Calculated properties

r2SCAN+D3(BJ) run on ZrPtS₄ (P2/m), (100) biaxial strain, ε = +0.75% finished: V/N = 21 Å3/atom
PBE+D3(BJ) run on NbMoN₂I₂ (P-6m2) finished: V/N = 17 Å3/atom
PBEsol run on ordered BaZr₀.₅Ti₀.₅O₃ (P4mm) finished: V/N = 14 Å3/atom
LDA run on PbGeSbAs (R3m) finished: formation energy = 0.1 eV per atom
SevenNet-l3i5 (machine-learned potential) run on GeSi₂N₄ (P2₁/m) finished: formation energy = -0.8 eV per atom
PBEsol run on Ca₂In₂O₅ (Pmm2) finished: compression modulus = 93 GPa
GW (G0W0 from PBE) run on ZnTe, (111) biaxial strain, ε = +2% finished: calculated band gap = 1.7 eV [lab value: unstrained ZnTe (F-43m): band gap 2.26 eV]
LDA run on HfNbO₄ (P-4m2) finished: V/N = 10 Å3/atom